Q: What does r²SCAN+rVV10 give for zinc-blende ZnO?
A: The average volume per atom is 12 Å³/atom.
When ZnO (P63mc) is measured, the volume is 11.80 Å³/atom (diffraction).

Task: estimate the HSE06 result for tetragonal Mg4Co2GeO8 (#139).
Answer: calculated band-gap energy 4.4 eV

Task: estimate the r²SCAN+rVV10 result for cubic cesium bismuth chloride (Cs2BiCl6) (#225).
Answer: mass per unit volume 4.09 g/cc, energy above the convex hull of competing phases 10 meV atom⁻¹, cohesive energy (E_coh) 3.01 eV atom⁻¹ and density of states at the Fermi energy 0.48 per eV per atom

Task: estimate the HSE06 result for rhombohedral RbZn2(BO3)Br2 (#155).
Answer: calculated band-gap energy 5.4 eV
Experiment gives RbZn2(BO3)Br2 (R32) an optical gap of 5.79 eV (UV absorption edge).

Q: What does r2SCAN give for nickel (Ni) (without spin polarization)?
A: The mass per unit volume is 9.38 g/cc, the cohesive energy (E_coh) is 4.53 eV atom⁻¹ and the density of states at the Fermi energy is 3.42 per eV per atom.
In the lab, Ni (Fm-3m) shows a density of 8.9 g/cm³ (fibre) and a cohesive energy of 4.46 eV per atom (sublimation energy).

Q: What does r²SCAN+U give for rhombohedral iron chromium oxide (Fe3CrO6) (#146)?
A: The mass per unit volume is 5.22 g/cc and the energy above the convex hull of competing phases is 6 meV atom⁻¹.

Q: What does r2SCAN give for rhombohedral K-Ce-Ga compound K2CeGa6 (#166)?
A: The E_form is -0.3 eV atom⁻¹.

Q: What does r2SCAN give for monoclinic Li3Cu2SbO6 (#12)?
A: The net spin moment is 0.0 μB per atom.

Q: What does HSE06 give for orthorhombic lithium barium telluride (Li4BaTe3) (#63)?
A: The calculated smallest direct gap is 2.86 eV.

Q: What does PBEsol give for tetragonal V3WMn8Al2Si2 (#123)?
A: The modulus of rigidity (G) is 131 GPa and the Young's modulus E is 335 GPa.

Task: estimate the r²SCAN+rVV10 result for tetragonal zinc manganese telluride (ZnMn3Te4) (#121).
Answer: mass per unit volume 5.39 g/cc and cohesive energy (E_coh) 3.27 eV atom⁻¹

Q: What does r2SCAN give for hexagonal hafnium niobium germanide (Hf3Nb2Ge3) (#193)?
A: The net spin moment is 0.0 μB per atom.

Task: estimate the r²SCAN+rVV10 result for monoclinic niobium molybdenum iodide (NbMoI8) (#9).
Answer: average volume per atom 36 Å³/atom

Task: estimate the r2SCAN result for tetragonal vanadium nickel phosphide (VNiP) (#129).
Answer: mass per unit volume 6.72 g/cc, energy above the convex hull of competing phases 59 meV atom⁻¹, cohesive energy (E_coh) 4.99 eV atom⁻¹ and density of states at the Fermi energy 0.45 per eV per atom

Task: estimate the r²SCAN+rVV10 result for Ruddlesden-Popper Eu2TiO4.
Answer: maximum magnetic moment on an individual atom 6.55 μB, volume magnetization μ0M 1.76 T, modulus of the electron spin polarization P(EF) 87 % and energetic preference for ferromagnetism over the lowest-lying alternative ordering 7 meV per magnetic atom

Task: estimate the HSE06 result for tetragonal thallium barium niobium oxide (TlBa2NbO6) (#99).
Answer: E_form -2.4 eV atom⁻¹